rhombohedral silicon carbide (SiC) (R3̄m); GFN1-xTB (tight binding); shear modulus (Hill average) 124.9 GPa; Young's modulus (Hill average) 309.2 GPa; elastic constant C11 381.9 GPa; elastic constant C12 105.6 GPa; elastic constant C13 84.89 GPa [measured: SiC (phase not stated): Young's modulus = 420 GPa (297 K, CVD); SiC (α, P63mc): shear modulus = 191 GPa (ceramic, extrapolated to zero porosity)]
Sr3HfTiO7 (I4mm), +2.4% biaxial strain in the (001) plane, other dimensions held; GGA-PBEsol; calculated band gap 1.75 eV
tetragonal CuMnSb (I4̄m2), +2% biaxial strain in the (100) plane; GGA-PBE (remark: doubtful: the average over energy may be far from the value at the Fermi level itself, and can even change the other way); density of states within about 0.4 eV of the Fermi level 0.368 states/eV per atom
Sr3ZrTi2O9 (P4/mmm), -3% biaxial strain in the (001) plane; GGA-PBE; energy relative to the unstrained cell 28.93 meV/atom; mean in-plane stress, positive in tension -12.30 GPa
rock-salt TiN (Fm-3m), +0.75% biaxial strain in the (110) plane; GGA-PBEsol; density of states within about 0.2 eV of the Fermi level 0.426 states/eV per atom; mean Fermi velocity 7.005 10⁵ m/s
Hf4ZrO10 (C2/m), at 5 GPa; SevenNet-l3i5 (machine-learned potential); volume 10.8 Å³/atom
Nb2MoRu9 (P4/mmm); r²SCAN; lattice constant a 3.856 Å; lattice constant c 11.61 Å; density 11.46 g/cm³; mean distance to the nearest neighbour 2.708 Å; shortest distance from Mo to its first shell of neighbours 2.692 Å; longest distance from Mo to its first shell of neighbours 2.727 Å
monoclinic LiMnSeTe (Cm); GGA-PBEsol; shortest distance from Se to its first shell of neighbours 2.437 Å; longest distance from Se to its first shell of neighbours 2.522 Å
YBa2Cu3O7 (Pmmm), +2% uniaxial strain along [100]; GGA-PBEsol; volume 13.2 Å³/atom [measured: unstrained YBa2Cu3O7 (Pmmm): volume = 13.24 Å³/atom (diffraction)]
rutile tin dioxide, +1.5% biaxial strain in the (001) plane, other dimensions held; LAK; electron effective mass 0.20 m_e [measured: unstrained SnO2 (P42/mnm): electron mass = 0.3 m_e (density-of-states)]
cubic HfO2 (Fm-3m); PET-OMat-S+D3(BJ) (machine-learned potential); energy relative to the P21/c structure 71.89 meV/atom
tetragonal Ti₂CTe₂ (I4/mmm), on the lattice of Hf2CTe2; GGA-PBE; density of states within about 0.2 eV of the Fermi level 0.926 states/eV per atom; spin polarisation near the Fermi level 26.11 %; largest spin moment on one atom 0.084 μB